{"formula": "rhombohedral K2Sn2O3", "sg": "R-3m", "xc": "r²SCAN", "volume [Å³/atom]": 21.3, "experimental value": "volume 21.28 Å³/atom (diffraction)"}
{"formula": "triclinic PBr2Cl", "sg": "P-1", "xc": "r2SCAN+D4", "volume [Å³/atom]": 32.2}
{"formula": "monoclinic MnNi3CuGa", "sg": "C2", "xc": "r²SCAN", "volume [Å³/atom]": 11.6}
{"formula": "orthorhombic Ba2SrGa2Al2", "sg": "Immm", "xc": "r²SCAN", "volume [Å³/atom]": 32.4}
{"formula": "hexagonal ScBeB", "sg": "P63/mmc", "xc": "r²SCAN", "volume [Å³/atom]": 11.6}
{"formula": "monoclinic HfTiSe4", "sg": "P2/m", "xc": "HSE06+D3", "volume [Å³/atom]": 22.0}
{"formula": "MnFe3As4", "sg": "P21/m", "xc": "r²SCAN", "volume [Å³/atom]": 14.7}
{"formula": "monoclinic Mg2P3Br", "sg": "C2/c", "xc": "r2SCANh", "volume [Å³/atom]": 22.8}
{"formula": "monoclinic manganese(III) chloride", "sg": "C2/m", "xc": "r2SCAN+rVV10", "volume [Å³/atom]": 23.0}
{"formula": "trigonal Tl3LuNb2O8", "sg": "P-3m1", "xc": "r2SCAN+rVV10", "volume [Å³/atom]": 17.4}
{"formula": "tetragonal Tl2CrCl5", "sg": "P4/mmm", "xc": "r2SCAN+U", "volume [Å³/atom]": 28.9}
{"formula": "RbCuCl2", "sg": "C2/c", "xc": "r2SCAN+rVV10", "volume [Å³/atom]": 25.6}
{"formula": "orthorhombic Li2ZnF4", "sg": "Imma", "xc": "r²SCAN", "volume [Å³/atom]": 10.3}
{"formula": "hexagonal YSc3O6", "sg": "P63/m", "xc": "GGA-PBE", "volume [Å³/atom]": 13.1}
{"formula": "tetragonal CeCo2P2", "sg": "P4/nmm", "xc": "r²SCAN", "volume [Å³/atom]": 14.2}
{"formula": "Ca2ZrAu3Sn3", "sg": "Imm2", "xc": "r²SCAN", "volume [Å³/atom]": 24.6}